Calculated properties

compound	symmetry	system	experiment	method	remark	volume [A^3/atom]
Ta₃S₄	P6₃/m	-	-	GGA-PBE	-	19.3
InGa₃Se₃S	P3m1	-	-	PET-OMat-S+D3(BJ) (machine-learned potential)	-	24.9
Sc₂C (discandium carbide)	P3̄m1	-	-	LDA	-	17.0
HgMg₇S₆Te₂	P3m1	-	-	GGA-PBEsol	-	25.3
PbSnO₃ (lead metastannate)	I4/m	(001) plane strained biaxially by -3%	unstrained PbSnO3 (Fd-3m): volume 15.39 Å³/atom (diffraction)	GGA-PBEsol	-	16.3
FeCoAu	Pmm2	-	-	SevenNet-l3i5 (machine-learned potential)	-	14.0
ordered Mg₀.₇₅Zn₀.₂₅O	C2/m	C2/m ordering, 46% unlike pairs	-	GGA-PBEsol	-	9.4
MgPt	P2₁3	-	-	r²SCAN	-	16.0
CdGe2I6	P-3m1	-	-	rev-vdW-DF2	-	35.9
Ru₃PtPdNi	Pmm2	-	-	PET-OMat-S (machine-learned potential)	-	13.9
K₂Se₃ (potassium triselenide)	Cmc2₁	(010) plane strained biaxially by -3%	unstrained K2Se3 (Cmc21): volume 30.89 Å³/atom (diffraction)	CHGNet 0.3.0 (machine-learned potential)	doubtful: it relaxed to a cell whose proportions differ from the given one's by over 8%	32.3
NbBi₂O₆	Pbca	at 10 GPa	NbBi2O6 (Pbca) at ambient pressure: volume 13.63 Å³/atom (295 K, diffraction)	GGA-PBEsol	-	12.0
Ni2PBr	P-6m2	-	-	rev-vdW-DF2	-	18.4
pseudobrookite ferric titanate	-	(100) plane strained biaxially by -1.5%	unstrained Fe2TiO5 (Cmcm): volume 11.32 Å³/atom (diffraction)	rigid-ion Morse (force field)	-	10.9
Y₆ScGaN₈	C2/m	-0.5% [001] uniaxial strain	-	GGA-PBE	-	13.7
zinc-blende gallium nitride	F4̄3m	-	GaN (P63mc): volume 11.52 Å³/atom (diffraction)	GFN1-xTB (tight binding)	-	12.9